How well do first-principles methods describe B2 RhAl (Pm-3m)?

Lattice constant a
- calculated, LAK: 3.003 Å
- calculated, HSE06: 2.968 Å
- calculated, AM05: 2.97 Å
- calculated, PBE0: 2.969 Å
- calculated, PBEsol: 2.972 Å
- calculated, RPBE: 3.02 Å
- calculated, r2SCAN-L: 2.989 Å
- calculated, MS2: 2.974 Å
- calculated, r²SCAN: 2.978 Å
- calculated, revTPSS: 2.975 Å
- calculated, optB88-vdW: 2.999 Å
- calculated, r2SCAN0: 2.954 Å
- calculated, PBE: 3.001 Å
- calculated, LDA: 2.95 Å
- measured: 2.981 Å (B2)
- measured: 2.98 Å (CsCl type)

Melting point
- calculated, PBEsol: 2638 K
- calculated, r²SCAN: 2667 K
- measured: 2333 K (phase-diagram study by thermal analysis)

Formation energy
- calculated, r2SCAN+rVV10: -1.161 eV/atom
- calculated, MACE-MPA-0 (a learned potential that was trained on PBE), at its own relaxed structure and not DFT's: -1.105 eV/atom
- calculated, PBEsol: -1.092 eV/atom
- calculated, MS-PBEl: -1.188 eV/atom
- calculated, PBE: -1.077 eV/atom
- calculated, PET-OMat-S (machine-learned potential): -1.085 eV/atom
- calculated, LDA: -1.113 eV/atom
- calculated, optB86b-vdW: -1.073 eV/atom
- calculated, r²SCAN: -1.169 eV/atom
- calculated, PBE0: -1.412 eV/atom
- calculated, PBE+D3: -1.118 eV/atom
- calculated, the RPA on formation and cohesion (on PBEsol's orbitals): -1.1 eV/atom
- calculated, HSE06: -1.359 eV/atom
- calculated, AM05: -1.085 eV/atom
- measured: -212.7 kJ/mol, or -1.102 eV/atom (formation enthalpy, powder, direct synthesis calorimetry)